DFT-HSE06 predicts that a 2D slab of Se4Te4TiZr3 has a calculated bandgap of 0.00 eV.
PBE0 gives AgAlS2 (P3m1, #156) a calculated bandgap of 3.44 eV. As measured, AgAlS2 (I-42d) has a band gap of 3.13 eV (single crystal, room-temperature gap).
LAK gives CLi4O6Si (C2, #5) a calculated bandgap of 4.45 eV.
PW91 predicts that zinc-blende BSb has a calculated bandgap of 0.81 eV.
DFT-PBE predicts that ScBi2GaO6 (R3) (-1.5% uniaxial strain along [0001]) has a calculated bandgap of 3.03 eV.
rSCAN predicts that CdCu2Se4Si (I-4, #82) ([001] axis strained uniaxially by +1.5%) has a calculated bandgap of 0.81 eV.
DFT-r2SCAN predicts that O4RuW (Cmmm, #65) ((010) in-plane biaxial strain of -3%) has a calculated bandgap of 0.00 eV.
DFT-HSE06 predicts that Ge7Si (Amm2, #38) (+2% axial strain along [010] at fixed cross-section) has a calculated bandgap of 0.29 eV.
PBE0@PBE predicts that willemite-II Si3N4 (I-43d) (+3% biaxial strain in the (111) plane) has a calculated bandgap of 5.64 eV. Measurements on unstrained Si3N4 (amorphous) find a band gap of 5.0 eV (approximate value).
LAK gives NiCu2Al (F-43m) a calculated bandgap of 0.00 eV.
DFT-PBE predicts that CrSi2-type Ge2Ta has a calculated bandgap of 0.00 eV. Experimentally, it has a band gap of 0 eV (C40, a metal, no gap).
DFT-PBE predicts that AlAsGa4PSb3 (Cm, #8) (+3% axial strain along [001] at fixed cross-section) has a calculated bandgap of 0.00 eV.
DFT-r2SCAN gives HfN3TaTi (P-3m1, #164) ((0001) in-plane biaxial strain of +0.75%) a calculated bandgap of 0.00 eV.
DFT-PBEsol gives Sn3SiGe4 (Cm) a calculated bandgap of 0.00 eV.
DFT-PBEsol gives ScInN2 (P4/mmm) a calculated bandgap of 0.56 eV.
DFT-HSE06 predicts that a 2D slab of Se2W has a calculated bandgap of 2.18 eV.
DFT-PBE gives CrTe3Zn2 (Imm2, #44) (pressure: 3 GPa) a calculated bandgap of 0.00 eV.
DFT (LDA) predicts that Hf2S3Se (P3m1) has a calculated bandgap of 0.42 eV.
DFT-PBE predicts that Nb2Ru3Ta (P4/mmm, #123) ((100) in-plane biaxial strain of -2.4%) has a calculated bandgap of 0.00 eV.
LDA+U predicts that CdMgO3Zn (P1, #1) (P1 ordering, 69% unlike pairs) has a calculated bandgap of 0.93 eV.
HSE06@PBE predicts that AlGa2LuO6 (R3, #146) has a calculated bandgap of 5.05 eV.
optB86b-vdW predicts that NiAuMg2 (P4/mmm) (-1% biaxial strain in the (110) plane) has a calculated bandgap of 0.00 eV.
HSE06@PBE predicts that AlAsGaSb (P3m1, #156) ((0001) in-plane biaxial strain of +0.8%) has a calculated bandgap of 0.67 eV.
DFT (LDA) predicts that TaNb2P3 (Cm) has a calculated bandgap of 0.00 eV.
DFT-HSE06 predicts that AlLaO6Sc2 (R3, #146) has a calculated bandgap of 5.84 eV.
DFT-r2SCAN predicts that CuAlGaSe4 (I-4) has a calculated bandgap of 0.00 eV.
HSE06@PBE predicts that Ga4TeSe3 (P3m1) (+0.75% shear strain between [1-100] and [0001]) has a calculated bandgap of 1.07 eV.
DFT-PBEsol gives Ge2SSeTi2 (P4mm, #99) (constrained to the Zr2Ge2SeS lattice) a calculated bandgap of 0.00 eV.
DFT-PBEsol gives STe2Zn3 (C222, #21) ((001) biaxial strain, ε_∥ = +2.4%, ε_⊥ = 0) a calculated bandgap of 0.95 eV.
DFT-PBE gives a 2D slab of Hf2Se6Zr a calculated bandgap of 0.43 eV.
HSE06+D3(BJ) gives AsGaInP (P3m1, #156) (pressure: 3 GPa) a calculated bandgap of 0.85 eV.
WC predicts that Mg3O4Zn (C2/m, #12) ((001) in-plane biaxial strain of -3.6%) has a calculated bandgap of 3.55 eV.